Computed values

TiCr2AlC2 in P63/mmc, -1% axial strain in the [0001] direction
functional: PBEsol
cell length a: 2.891 Å
lattice parameter c: 17.50 Å
volumetric mass density: 5.318 g/cm³
mean nearest-neighbor separation: 2.092 Å
distance from carbon to the closest atom in its first coordination shell: 1.943 Å
longest C bond length in the first coordination shell: 2.125 Å
experiment: unstrained TiCr2AlC2 (P63/mmc): density 5.04 g/cm³ (ceramic); unstrained TiCr2AlC2 (P63/mmc): a = 2.926, c = 17.867 Å (295 K, powder X-ray diffraction)

Mg2NiCd in Fm-3m
functional: HSE12s
remark: without LO-TO splitting
highest-frequency Γ mode without LO–TO splitting: 257 cm^-1

NaAg2AlF6 in Fm-3m, at 3 GPa
functional: r²SCAN
effective mass of electrons: 0.49 mₑ

CoIr3 in Pm-3m
functional: PET-OMAD-S (machine-learned potential)
atomic volume: 13.1 A^3/atom

Ni2GaS3 in Cm, chemically ordered, Cm
functional: WC
remark: doubtful: it includes the strain energy of another functional's geometry
E − E(Cc ordering): -31.38 meV/atom

Nb2W7 in P-3m1
functional: PET-OMat-S (machine-learned potential)
isotropic shear modulus μ (Hill approximation): 110.6 GPa
Hill-averaged Young's modulus: 291.7 GPa
c11: 409.8 GPa
c12: 190.7 GPa
c13: 201.5 GPa
c33: 398.3 GPa

Mg2CrTaN4 in P2/m, -0.75% uniaxial strain along [100]
functional: SevenNet-0 (machine-learned potential)
strain-induced change in total energy: 0.455 meV/atom
uniaxial normal stress (compression negative): -1.846 GPa

TiCuPd in P6/mmm
functional: r²SCAN
volumetric mass density: 8.355 g/cm³
mean nearest-neighbor separation: 2.518 Å
cell length a: 4.372 Å
lattice parameter c: 10.46 Å
mean distance d_avg of the 11 nearest atoms from the Pd site: 2.744 Å

NbPdSi in Pnma
functional: PBEsol
atomic volume: 14.8 A^3/atom

MoTlOCl4 in C2, +2% axial strain in the [001] direction
functional: r2SCAN+rVV10
largest local magnetic moment (spin contribution): 0.838 μB
strain-induced change in total energy: 0.810 meV/atom
uniaxial normal stress (compression negative): 0.603 GPa

Sc5SeTe4 in R-3m
functional: MACE-MPA-0 (machine-learned potential)
isotropic shear modulus μ (Hill approximation): 29.08 GPa
Hill-averaged Young's modulus: 75.35 GPa
c11: 98.94 GPa
c12: 32.52 GPa
c13: 51.69 GPa
c33: 83.72 GPa

Pt5Sn2 in P4/mmm
functional: HISS
theoretical bandgap: 0.00 eV